## Ba$_{2}$C$_{10}$LaO$_{3}$ (Pmm2)
r2SCAN results
mean atomic volume: 14.3 Å^3/atom

## Ge$_{2}$OSSr$_{6}$ (P2$_{1}$/c)
r2SCAN results
mean atomic volume: 29.7 Å^3/atom

## HfO$_{5}$Sc$_{2}$ (Cmcm)
HSE06 results
static dielectric constant: 12.3

## Tm3Al5O12 (Pm), (120) surface
r2SCAN results
specific surface energy: 1.77 J/m^2

## O$_{8}$Pa$_{3}$Tl (R-3m)
HSE06 results
computed direct band gap: 2.84 eV

## CaTbTl$_{2}$(100) surface (P4/mmm)
RPBE results
remark: on the TbTl side of (100), next to Tb and Tl, at a higher saddle than the lowest, with the bond at 1.40 Å
N$_{2}$ dissociation TS energy (RPBE): 0.31 eV

## Au$_{20}$Co$_{18}$Ge$_{3}$(0001) surface (P-3)
r2SCAN results
specific surface energy: 0.66 J/m^2

## AlCuSiTe$_{4}$ (I-4)
a search for surface states (r²SCAN+rVV10) results
remark: may differ on a face or cut of like energy; a learned potential puts a cut that couldn't be used 0.05 J/m² lower
computed combined extension of occupied and unoccupied surface states into the gap: 1.01 eV

## MgCd2ZnTe4 (I-4)
HSE06+D3 results
mean atomic volume: 31.5 Å^3/atom

## Br$_{5}$S$_{3}$Sb$_{3}$Sn (P1)
HSE06 results
computed direct band gap: 2.22 eV
computed band-gap energy (incl. SOC): 1.93 eV

## Al$_{3}$CoO$_{6}$ (Pc)
r2SCAN results
ρ$_{calc}$: 4.61 g/cc
formation energy ΔE$_{cp}$ relative to the most competing phases: 18 meV per atom
E$_{coh}$: 6.05 eV atom⁻¹

## CuO$_{5}$Se$_{2}$ (C2/c)
r²SCAN+U+rVV10 results
B$_{0}$: 32 GPa

## AlLa$_{4}$N$_{3}$ (P6$_{3}$/mmc)
r2SCAN results
enthalpy of formation: -1.16 eV atom⁻¹

## HfSb (P2$_{1}$3)
r2SCAN results
B$_{0}$: 117 GPa

## Ge$_{2}$NiTh(131) surface (Cmcm)
r2SCAN results
remark: on (131), C next to Th, H to Ni and Th
energy of dissociatively adsorbed CH$_{4}$ with adjacent fragments, using the r²SCAN functional: 0.95 eV

## Mg4Se3S (P-6m2)
r²SCAN+rVV10 results
enthalpy of formation: -1.50 eV atom⁻¹

## IrLiNi$_{16}$O$_{18}$(11-24) surface (P-31m)
r²SCAN+U results
ΔE$_{ads}$(H$_{2}$O) at a metal/metalloid cation site: -0.75 eV
ΔE$_{ads}$(CO) at a metal/metalloid cation site: -3.35 eV
E$_{ads}$(CO) − E$_{ads}$(H$_{2}$O) on a metal or metalloid ion: -2.60 eV

## SrLa2Cu2ZnTe3Se3 (Cm)
an optimally tuned hybrid with spin-orbit coupling results
computed energy gap: 2.20 eV

## Sb3AsI12Br8Cl24 (P-1, triclinic)
rev-vdW-DF2 results
enthalpy of formation: -0.43 eV atom⁻¹

## Hf$_{11}$N$_{15}$ (C2/m)
r2SCAN results
mean atomic volume: 13.1 Å^3/atom

## zincblende OZn
r²SCAN+rVV10 results
B$_{0}$: 154 GPa
experimental value: OZn (wurtzite (B4), P63mc): bulk modulus 144 GPa (ultrasonic pulse technique)

## GaGe$_{2}$Ru$_{3}$ (Cmmm)
r2SCAN results
ρ$_{calc}$: 10.60 g/cc
formation energy ΔE$_{cp}$ relative to the most competing phases: 7 meV per atom
E$_{coh}$: 5.20 eV atom⁻¹
electronic density of states at the Fermi level N(E$_{F}$): 0.26 per eV per atom

## CrFeO$_{5}$P (C2/c)
r²SCAN+U results
computed energy gap: 1.97 eV

## KAgY2F8 (P21/m)
HSE06 results
computed energy gap: 5.67 eV

## CuO$_{4}$Re (I-4)
r2SCAN results
ρ$_{calc}$: 3.81 g/cc
formation energy ΔE$_{cp}$ relative to the most competing phases: 37 meV per atom
E$_{coh}$: 5.20 eV atom⁻¹
experimental value: CuO4Re (phase not stated): density 5.7 g/cm³

## OsBeSi (C2/c)
a learned potential, on a structure that the potential relaxed and DFT didn't results
MLIP-relaxed volume (no DFT relaxation): 11.32 Å^3/atom
ΔE$_{f}$ with both energy and relaxation from an ML potential instead of DFT: -0.421 eV atom⁻¹
machine-learned force field energy above the hull of competing phases (MLFF-optimised geometry, not optimised by DFT): 60 meV per atom

## FeGaIr$_{2}$ (Fm-3m)
r2SCAN results
ρ$_{calc}$: 15.47 g/cc
formation energy ΔE$_{cp}$ relative to the most competing phases: -23 meV per atom
E$_{coh}$: 5.79 eV atom⁻¹
electronic density of states at the Fermi level N(E$_{F}$): 0.52 per eV per atom

## Ge$_{16}$MnMoO$_{48}$Si$_{6}$ (P1)
r2SCAN results
remark: the magnetic order is undecided
maximum local magnetic moment: 3.14 Bohr magnetons
spontaneous magnetization: 0.06 T
energy of the lowest non-ferromagnetic order relative to the ferromagnetic state: 0.0 meV per magnetic atom

## Cd$_{4}$MnPd$_{5}$ (P4/mmm)
r2SCAN results
magnetic moment per atom: 0.00 μ_B/atom

## AcN$_{3}$W(211) surface (P4mm)
r2SCAN results
specific surface energy: 1.48 J/m^2

## BiNaO$_{5}$Si (P-1)
r2SCAN results
enthalpy of formation: -1.92 eV atom⁻¹

## ZrSi2-type HfSi$_{2}$
r2SCAN results
mean atomic volume: 16.2 Å^3/atom
experimental value: volume 16.23 Å³/atom (diffraction)